Within hybrid DFT (HSE06), a (110)-oriented YScN₂ surface (space group P4/mmm) (7.0 Å thick) is found to have a theoretical smallest direct gap of 1.103 eV.
a (010)-oriented Cs₂AgCuO₂ surface (space group C2/m) (11.8 Å thick) was studied in DFT-PBE, where its theoretical smallest direct gap equals 0.959 eV.
In experiments on bulk CsCdBr3 (P63/mmc), the optical gap is 4.1 eV (experimental value quoted from earlier work). Within revPBE, a (101̄0)-oriented CsCdBr₃ surface (space group P6₃/mmc) (13.7 Å thick) is found to have a theoretical smallest direct gap of 3.332 eV.
Within rSCAN, a (100)-oriented ZrSi₃O₈ surface (space group Cmmm) (9.1 Å thick) is found to have a theoretical smallest direct gap of 2.504 eV.
The (001) surface of PtPdSe4 (space group P21/c) (11.8 Å film) was studied in DFT-PBE, where its theoretical smallest direct gap equals 0.448 eV.
In the lab, ZrTiO4 (alloy, Pbcn) shows a band gap of 3.65 eV (diffuse reflectance at room temperature). Within TPSS, ZrTiO4 (space group Pmma) is found to have a theoretical smallest direct gap of 2.311 eV.
The (11-20) surface of Al2CS (space group R3m) (13.8 Å film) was studied in HSEsol, where its theoretical smallest direct gap equals 1.593 eV.
Within PBE0@PBE, a (100)-oriented SrZnPF surface (space group P4/nmm) (8.1 Å thick) is found to have a theoretical smallest direct gap of 2.731 eV.
Within HSE06@PBE, the (010) surface of Hf3ZrO8 (space group Immm) (10.3 Å film) is found to have a theoretical smallest direct gap of 4.621 eV.
Experiment gives In0.5Al0.5N (alloy, wurtzite, P63mc) an optical gap of 2.56 eV (film, sputtered on sapphire, degenerate n-type 10^20-10^21 cm-3, Burstein-Moss shifted). Within PBE0@PBE, a (112̄0)-oriented ordered In₀.₅Al₀.₅N surface (space group P3m1) (9.9 Å thick) is found to have a theoretical smallest direct gap of 2.752 eV.
a (100)-oriented SnSi₂Ge₃ surface (space group I4̄m2) (slab thickness 6.1 Å, H-passivated) was studied in DFT-PBEsol, where its theoretical smallest direct gap equals 0.984 eV.
Within DFT-PBEsol, a (112̄0)-oriented ordered Sn₀.₅Ge₀.₅ surface (space group R3̄m) (slab thickness 8.8 Å, H-passivated) is found to have a theoretical smallest direct gap of 0.286 eV.
Experiment gives ZnO (F-43m) a band gap of 3.27 eV (zinc blende). Within PBE0@PBE, ZnO (space group F4̄3m) is found to have a theoretical smallest direct gap of 3.074 eV.
In experiments on BN (hexagonal (h-BN), P63/mmc), the smallest direct gap is 6.4 eV (film, 300 K, photocurrent spectroscopy). Within DFT (LDA), a two-dimensional (2D) nanosheet of BN (space group P6̄m2) (4L) is found to have a theoretical smallest direct gap of 4.332 eV.
Within DFT (r2SCAN), a (110)-oriented RhTaO₄ surface (space group I4₁md) (9.5 Å thick) is found to have a theoretical smallest direct gap of 0.890 eV.
Within HSE06@PBE, a (100)-oriented α-MgH₂ surface (space group P4₂/mnm) (9.0 Å thick) is found to have a theoretical smallest direct gap of 4.876 eV.